trigonal WTiSi3C5 in No. 156, -2.4% [11-20] uniaxial strain / r2SCAN (remark: doubtful: the cells may differ in a second way, such as a distortion that only some of them made, so their differences needn't come from the stated change) / mean nearest-neighbour distance 1.906 angstrom / minimum distance from Ti to its nearest neighbors 1.967 angstrom / longest Ti–X distance (X = first-shell neighbor) 2.121 angstrom / average strain perpendicular to the loading direction 0.587 %
trigonal lithium calcium zinc fluoride (LiCaZnF6) in No. 149 / HSE06 / E_form -2.7 eV per atom
Hf4W in I4/m / LDA / lowest ω_opt(Γ) (< 0 if imaginary) 63.55 cm^-1
rhombohedral calcium gold arsenide (Ca2AuAs) in No. 160 / PBEsol / arithmetic mean of the Voigt and Reuss shear moduli 16.86 GPa / aggregate Young's modulus Y (VRH) 44.30 GPa / elastic constant C11 65.36 GPa / elastic constant C12 31.58 GPa / elastic constant C13 27.10 GPa / elastic constant C33 56.60 GPa
ZrNbV4 in F-43m / rVV10 / electronic DOS in a window of about ±0.2 eV centered on the Fermi energy 1.892 states/eV per atom
tetragonal Sc-Ru-Ni compound Sc2RuNi in No. 123 / r2SCAN+rVV10 / E_form -0.6 eV per atom
tetragonal Co-Cu-Ga compound CoCuGa2 in No. 119 / r2SCAN / electronic DOS in a window of about ±0.2 eV centered on the Fermi energy 0.341 states/eV per atom / average band velocity magnitude at EF 5.210 10⁵ m/s / arithmetic mean of the Voigt and Reuss shear moduli 55.41 GPa / aggregate Young's modulus Y (VRH) 148.9 GPa / ν (Hill average) 0.343
RbTaF3 in Pm-3m, -2.25% biaxial strain in the (001) plane, other dimensions held / PET-OMAD-S (machine-learned potential) / strain energy 9.475 meV/atom / average in-plane stress (tensile positive) -5.025 GPa
LaLuCu2O2Se2 in P4mm, on the lattice of LaLuCu2O2Te2 / r2SCAN / mean nearest-neighbour distance 2.423 angstrom / mean distance between the selenium site and the 4 closest atoms 2.582 angstrom
trigonal In3NPAs in No. 156, pressure: 2 GPa / rev-vdW-DF2 / calculated band-gap energy 0.0 eV
MgCdZn2Se2S2 in C2 / BLYP / conduction-band effective mass 0.14 m_e
tetragonal lanthanum yttrium platinum oxide (La2Y2Pt2O) in No. 139 / SevenNet-l3i5 (machine-learned potential) / lowest ω_opt(Γ) (< 0 if imaginary) -35.74 cm^-1
hexagonal Nb-Ru compound NbRu5 in No. 189 / LAK / electronic DOS in a window of about ±0.2 eV centered on the Fermi energy 1.035 states/eV per atom
rhombohedral sodium calcium cesium chloride (NaCa2CsCl6) in No. 146 / BLYP / conduction-band effective mass 0.43 m_e
tetragonal ordered Mg0.5Zn0.5S in No. 122, +2% [110] uniaxial strain / HISS / calculated band-gap energy 4.4 eV
rutile SnO2 in No. 136 / PET-OMat-S+D3(BJ) (machine-learned potential) (remark: without LO-TO splitting) / highest Γ-point phonon frequency 725 cm^-1; vs observed: highest zone-centre phonon 777 cm⁻¹ (rutile, single crystal, B2g mode)
tetragonal hafnium ruthenium silicide (HfRu2Si2) in No. 139 / HSE06 / elastic constant C33 363.2 GPa / elastic constant C44 79.80 GPa / ν (Hill average) 0.302 / longitudinal wave speed cL in a polycrystal 6.034 km/s / polycrystalline transverse sound velocity 3.215 km/s / Debye temperature (elastic) 431.7 K
Lu4C2SbAs in P-6m2 / PBEsol / calculated band-gap energy 0.0 eV
monoclinic hafnium tin platinum selenide (Hf2SnPtSe8) in No. 10 / r2SCAN+D3(BJ) / atomic volume 25 Å³ per atom
Na2AgAs in Cmcm / PBEsol / atomic volume 22 Å³ per atom; vs observed: Na2AgAs (C2221): volume 22.60 Å³/atom (diffraction)
tetragonal ordered Ge0.125Si0.875 in No. 121, under biaxial strain of +2% in the (001) plane / HSE03 / calculated band-gap energy 0.7 eV
rhombohedral sodium rubidium thallium fluoride (NaRb2TlF6) in No. 148 / HSE06 / calculated direct band gap 5.683 eV
rhombohedral InAl4P2N3 in No. 160 / HISS / calculated band-gap energy 0.5 eV
monoclinic beryllium copper gallium selenide (BeCuGaSe3) in No. 8 / PBEsol (remark: doubtful) / direction-averaged hole mass mh (harmonic mean) 0.287 m_e